HSE06 hybrid DFT run on CaFeO3 (P21/c) finished: calculated band gap Eg = 0.91 eV
r2SCAN+rVV10 run on FeTiAsSe2 (P6_3/mmc, hexagonal) finished: D_calc = 5.74 g/cm^3, energy relative to the most stable decomposition products = 314 meV atom⁻¹, E_coh = 4.18 eV/atom, DOS at the Fermi level = 0.32 per eV per atom
r2SCAN+rVV10 run on Y4CN2 (P4_122, tetragonal) finished: D_calc = 5.26 g/cm^3, energy relative to the most stable decomposition products = 45 meV atom⁻¹, E_coh = 6.25 eV/atom, DOS at the Fermi level = 0.26 per eV per atom
r2SCAN meta-GGA run on RuIrSn6 (P6_3/mmc, hexagonal) finished: atomic volume = 26.2 Å³ per atom
r2SCAN meta-GGA run on Ba2GaSe3 (P2_1/c, monoclinic) finished: heat of formation = -1.79 eV/atom
r2SCAN+U+rVV10 run on Hg2MnF6 (Pca21) finished: D_calc = 7.74 g/cm^3, energy relative to the most stable decomposition products = 14 meV atom⁻¹, DOS at the Fermi level = 0.04 per eV per atom
r2SCAN+U run on Cu2Co3O5 (P-3m1, trigonal) finished: magnetization M = 0.00 Bohr magnetons per atom
r2SCAN meta-GGA run on Sr3V2MoGe3 (Pmma, orthorhombic) finished: atomic volume = 23.6 Å³ per atom
DFT (PBEsol) run on LuSc3C3 (R3c) finished: heat of formation = -0.50 eV/atom
r2SCAN+rVV10 run on RhC2O5 (Pbam, orthorhombic) finished: D_calc = 3.58 g/cm^3, energy relative to the most stable decomposition products = 140 meV atom⁻¹, E_coh = 5.53 eV/atom
r2SCAN meta-GGA run on Mn3Sc2In6Al13O36 (Cm, monoclinic) finished: D_calc = 5.04 g/cm^3, energy relative to the most stable decomposition products = 88 meV atom⁻¹, E_coh = 5.77 eV/atom
r2SCAN+rVV10, harmonic run on SnGeS3 (P21/m) finished: r2SCAN frequency of the lowest optical mode at Γ (negative values denote imaginary frequencies) = 31 1/cm, frequency of the top phonon branch at Γ at the r2SCAN level, ignoring LO-TO splitting = 421 1/cm, minimum r2SCAN phonon frequency at cell-doubling zone-boundary points (negative if imaginary) = 8 1/cm, frequency of the most unstable phonon mode from r2SCAN (negative, or 0 if all modes are stable) = 0 1/cm, maximum phonon energy ħω_max (r²SCAN) = 428 1/cm, average phonon frequency (r2SCAN) = 202 1/cm [experiment: SnGeS3 (P21/c): highest zone-centre phonon = 432 cm⁻¹ (single crystal, 4.2 K, unpolarised Raman scattering)]
r2SCAN meta-GGA run on CaNF (P4/nmm, tetragonal) finished: maximum on-site magnetic moment = 0.28 μB, magnetic polarization J = 0.00 T, min(E_non-FM) − EFM = -69 meV per magnetic atom
HSE06 under pressure (with r2SCAN's cells and pressures) run on Tl4SiO4 (P4_2/n, tetragonal) finished: HSE06 minimum direct gap deformation potential dE_g^dir/d ln V = 1.06 eV
r2SCAN meta-GGA run on CrOsO4 (P21212) finished: heat of formation = -1.67 eV/atom
r2SCAN+U+rVV10 run on Bi2CuCoO6 (C2/m, monoclinic) finished: magnetization M = 0.00 Bohr magnetons per atom
r2SCAN+U run on LiCoVO4 (C2/c) finished: maximum on-site magnetic moment = 2.59 μB, magnetic polarization J = 0.50 T, min(E_non-FM) − EFM = 1 meV per magnetic atom
r2SCAN+U run on PdRu2O4 (P-1, triclinic) finished: atomic volume = 12.0 Å³ per atom
r2SCAN meta-GGA run on Fe2PdSn (P2_1/m, monoclinic) finished: heat of formation = -0.14 eV/atom
r2SCAN meta-GGA run on MnAu6Zn (Pcca) finished: heat of formation = -0.18 eV/atom
HSE06 hybrid DFT run on CdZn2Te3 (Cmc2_1, orthorhombic) finished: calculated lowest direct bandgap = 1.93 eV, D_calc = 5.59 g/cm^3, energy relative to the most stable decomposition products = 8 meV atom⁻¹
r2SCAN+U+rVV10 run on LaVF7 (P-1, triclinic) (remark: the magnetic order is undecided) finished: maximum on-site magnetic moment = 0.78 μB, magnetic polarization J = 0.10 T, min(E_non-FM) − EFM = 0.0 meV per magnetic atom
PET-OMat, harmonic, on a structure that the potential relaxed and DFT didn't run on Ca7B2 (P4/mmm) finished: MLIP-predicted lowest ω_opt(Γ) (< 0 if imaginary) = 9 1/cm, MLIP highest zone-center phonon frequency without the non-analytical correction = 1283 1/cm, phonon ω_min over cell-doubling q (ML potential, < 0 if imaginary) = 5 1/cm, frequency of the most unstable phonon mode with a machine-learned interatomic potential (negative, or 0 if all modes are stable) = 0 1/cm, maximum phonon frequency (machine-learning potential) = 1283 1/cm, mean phonon frequency ⟨ω⟩ (MLIP) = 235 1/cm
PBEsol against the same mixture relaxed again run on Li4CoFeS4 (P1, triclinic), compare: mixture finished: PBEsol energy relative to the mixture of competing phases = 114 meV atom⁻¹